Simulation summary

We ran PET-OMat-S (machine-learned potential) on LaPdP [F-43m] and found that its formation enthalpy is -1.01 eV/atom.
We ran r²SCAN+SOC on the Sr-Mg-Au compound SrMgAu₂ [P4/mmm, tetragonal] and found that its formation enthalpy is -0.65 eV/atom.
When Al₄P₃Sb [P3m1, trigonal] (with the lattice vectors of Ga₄P₃Sb) is calculated with WC, the calculated direct band gap is 0.367 eV.
When the Mg-Ni-In compound Mg₂Ni₃In [R3̄m, rhombohedral] is calculated with DFT (PBEsol), the basal-plane ρλ is 19.67 10⁻¹⁶ Ω m², the ρλ product along [001] is 10.44 10⁻¹⁶ Ω m², the Poisson's ratio (Hill) is 0.301, the longitudinal acoustic velocity (polycrystalline average) is 5.363 km/s, the v_t (polycrystal) is 2.861 km/s and the θ_D^el is 386.9 K.
When SrAs2O6 [P-31m] is calculated with DFT (r2SCAN), the formation enthalpy is -1.94 eV/atom.
We ran DFT (PBEsol) on monoclinic Cu₂GeS₃ (uniaxial [001] strain of -0.8%) and found that its lowest optical phonon frequency at Γ (imaginary shown as negative) is 65.12 cm-1.
When the strontium niobium oxide SrNbO₃ [R3̄c, rhombohedral] is calculated with AM05, the volume per atom is 13.0 Å^3/atom. Experiment gives SrNbO3 (Pnma) a volume of 13.07 Å³/atom (diffraction).
When YPd2AgGa2 [P-3m1] is calculated with hybrid DFT (HSE06) (remark: doubtful: it includes the strain energy of another functional's geometry), the formation enthalpy is -0.76 eV/atom.
When the V-Fe-Cu compound VFe₂Cu [I4̄m2, tetragonal] (with the lattice vectors of VCuPd₂) is calculated with DFT (PBEsol) (remark: doubtful), the lowest optical phonon frequency at Γ (imaginary shown as negative) is 130.9 cm-1.
When Al₂NP [Pmc2₁, orthorhombic] is calculated with DFT (r2SCAN), the maximum first-shell Al–neighbour separation r_max is 1.980 Å.
We ran MS-PBEl on the Nb-Ni compound NbNi₃ [Pmmn, orthorhombic] (+1.6% equibiaxial strain in (010)) and found that its density of states within about 0.2 eV of the Fermi energy is 0.641 states/eV per atom, its strain energy E_s is 7.650 meV atom⁻¹ and its mean biaxial stress (tension positive) is 6.535 GPa.
When Sn₂GeSi₅ [P4̄2m, tetragonal] (uniaxial [110] strain of +1.5%) is calculated with DFT (PBEsol), the strain energy E_s is 1.901 meV atom⁻¹ and the tension-positive uniaxial stress is 1.681 GPa.
We ran DFT (r2SCAN) on 1T-MnSe₂ (+1.5% equibiaxial strain in (0001)) and found that its net spin moment is 1.02 Bohr magnetons per atom. When MnSe2 (P-3m1) is measured, the saturation moment per atom is 1.3 μB (monolayer, film, approximate, MBE-grown on GaSe-seeded GaAs).
When CuPt-ordered InGaP2 [R3m] is calculated with TASK, the calculated VBM–CBM gap is 1.74 eV. When it is measured, the band gap is 1.85 eV (CuPt-ordered, 298 K, ordered alloy, smallest gap observed).
When the iron cobalt sulfide FeCoS₂ [P4̄m2, tetragonal] is calculated with r²SCAN+D3(BJ), the density of states within about 0.4 eV of the Fermi energy is 0.485 states/eV per atom, the ω_max(Γ) of the simulation cell is 426.6 cm-1 and the alloy formation enthalpy from the P4/nmm parent compounds FeS and CoS is -33.70 meV atom⁻¹.
We ran PET-OMat-S (machine-learned potential) on the tantalum nitride Ta₄N₃ [I4/mmm, tetragonal] (uniaxial [001] strain of +2.4%) and found that its lowest optical phonon frequency at Γ (imaginary shown as negative) is 76.66 cm-1.
When Rh2PtNiAl4 [R-3m] is calculated with DFT-LDA, the volume per atom is 12.9 Å^3/atom.
We ran PET-MAD-S 1.6 (machine-learned potential) on Sc₃As₂S [Immm, orthorhombic] and found that its lowest optical phonon frequency at Γ (imaginary shown as negative) is 106.8 cm-1.
We ran hybrid DFT (HSE06) on the lithium palladium arsenide LiPd₅As [P4/mmm, tetragonal] and found that its calculated VBM–CBM gap is 0.00 eV.
We ran PET-MAD-S 1.6 (machine-learned potential) on MgLaAg2Cu2 [P-3m1] and found that its volume per atom is 19.5 Å^3/atom.
We ran DFT-LDA on InGeO₃ [P3̄1m, trigonal] and found that its formation enthalpy is -1.75 eV/atom.
When Rh3Zn [P4/mmm] is calculated with DFT-LDA, the density of states within about 0.2 eV of the Fermi energy is 1.113 states/eV per atom.
When the tin silicide SnSi₉ [I4̄, tetragonal] is calculated with DFT (PBEsol), the v_t (polycrystal) is 4.389 km/s and the θ_D^el is 523.1 K.
When alpha-Ge₃N₄ (uniaxial [112̄0] strain of +2.4%) is calculated with DFT (PBEsol) (remark: doubtful: two programs disagree under PBEsol), the strain energy E_s is 5.225 meV atom⁻¹.
We ran DFT (r2SCAN) on Sc3Ru2Ga [P4/mmm] and found that its ρ(300 K) is 10.5 μΩ·cm.
When LaSe2 [Immm] (+2.25% biaxial strain in the (010) plane) is calculated with hybrid DFT (HSE06), the volume per atom is 30.5 Å^3/atom.
When zinc-blende SiGe [F4̄3m, cubic] (uniaxial [110] strain of -0.5%) is calculated with hybrid DFT (HSE06), the calculated direct band gap is 2.610 eV.
When BaSbAs [P2₁/m, monoclinic] is calculated with HISS, the calculated VBM–CBM gap is 0.00 eV.
We ran HSE12 on Ca₂HFCl₂ [P4̄m2, tetragonal] and found that its average electron effective mass is 0.55 mₑ.
When the niobium selenide Nb₂Se [P4/nmm, tetragonal] is calculated with r²SCAN+D3(BJ), the volume per atom is 18.8 Å^3/atom. As measured, Nb2Se (C2/m) has a volume of 18.51 Å³/atom (diffraction).
When Cd7Sn [Fm-3m] is calculated with rVV10, the volume per atom is 24.1 Å^3/atom.
We ran DFT (r2SCAN) on RbCsSiH₆ [F4̄3m, cubic] and found that its formation enthalpy is -0.27 eV/atom.